| compound | symmetry | case | functional | remark | result | lab value |
|---|---|---|---|---|---|---|
| Sc3Pd2Zn3Si (scandium palladium zinc silicide) | P-62m | - | r2SCAN | - | resistivity ρ at 300 K 26.4 μΩ-cm | - |
| Ti3NbRu | R3m | - | HSE06 | - | DOS near EF (about ±0.4 eV) 0.713 states/eV per atom; G_VRH 81.40 GPa; Hill-averaged Young's modulus 209.8 GPa; highest Γ-point phonon frequency of the simulation cell 272.4 cm^-1; E_mix (ref. Ti4Ru and Nb4Ru, both R-3m) 18.05 meV per atom; ν_VRH 0.289 | - |
| SbAsN6 | R3 | - | PBEsol | doubtful | relative permittivity εr (electronic contribution, averaged over directions) 10.58; long-wavelength refractive index n∞ averaged over polarisation directions 3.253 | - |
| SrAl4O7 (strontium aluminum oxide) | C2/c | +1% uniaxial deformation along [010] | rigid-ion Morse (force field) | - | cell volume per atom 12.6 Å3/atom | unstrained SrAl4O7 (C2/c): volume 13.03 Å³/atom (diffraction) |
| CaGeS2 | Pm | - | PBEsol | - | minimum optical phonon frequency ω_min at the Γ point (imaginary modes negative) 79.69 cm^-1 | - |
| Pt | Im-3m | - | LDA | - | calculated VBM–CBM gap 0.00 eV | Pt (phase not stated): band gap 0 eV (a metal, no gap) |
| AgNa2LaI6 (silver sodium lanthanum iodide) | R3 | - | HSE06 | - | calculated VBM–CBM gap 3.69 eV | - |
| HgZn3S4 | Cm | at 0.5 GPa | MACE-MPA-0 (machine-learned potential) | - | cell volume per atom 21.7 Å3/atom | - |